First-principles data

Cu2AuI3 in P3m1 by LDA => atomic volume 27.1 Å^3/atom
full-Heusler SnCo2Ti by PBEsol => atomic volume 13.5 Å^3/atom; vs expt.: volume = 14.02 Å³/atom (diffraction)